First-principles data

With PBE, we obtain for PtNiGe2 (space group P21/m) a volume of 15 Å³ per atom. With SevenNet-l3i5 (machine-learned potential), we obtain for TiV2NbO8 (space group Pmmm) (-0.8% uniaxial strain along [100]) a volume of 11 Å³ per atom. Calculations on Mg<sub>6</sub>O<sub>8</sub>Si (space group P6<sub>3</sub>mc) with SevenNet-l3i5 (machine-learned potential) yield a volume of 15 Å³ per atom. Calculations on Sc2PBr2Cl (space group Pmmm) (+2% biaxial strain in the (010) plane) with PET-OMat-S (machine-learned potential) yield a volume of 26 Å³ per atom. Calculations on FeSSeZn (space group Cm) ((001) biaxial strain, ε = +0.8%) with PBE yield a volume of 21 Å³ per atom. Calculations on PbHg2SeTe2 (space group Imm2) with PBEsol yield a volume of 36 Å³ per atom. Calculations on the Mn-Fe-Pt compound MnFePt<sub>6</sub> (space group P4/mmm) ((100) biaxial strain, ε = +1%) with PBEsol yield a volume of 15 Å³ per atom. With GFN1-xTB (tight binding), we obtain for wurtzite ClCu (-2% [11-20] uniaxial strain) a volume of 21 Å³ per atom. Experiment gives unstrained ClCu (P63mc) a volume of 21.25 Å³/atom (diffraction). Calculations on the Sr-Cd-Tl-In compound Sr<sub>2</sub>Cd<sub>4</sub>TlIn (space group R-3m) with PET-OMAD-S (machine-learned potential) yield a volume of 26 Å³ per atom. With PBE, we obtain for Cs2LiGaCl6 (space group Fm-3m) (at 4 GPa) a volume of 24 Å³ per atom. With PET-OMAD-S+D3(BJ) (machine-learned potential), we obtain for Sc2InN3 (space group Immm) (-1% uniaxial strain along [010]) a volume of 11 Å³ per atom. Calculations on 2H-SiC (space group P63mc) (-0.5% biaxial strain in the (0001) plane) with PET-OMat-S+D3(BJ) (machine-learned potential) yield a volume of 10 Å³ per atom. Experimentally, unstrained SiC (P63mc) has a volume of 10.34 Å³/atom (diffraction).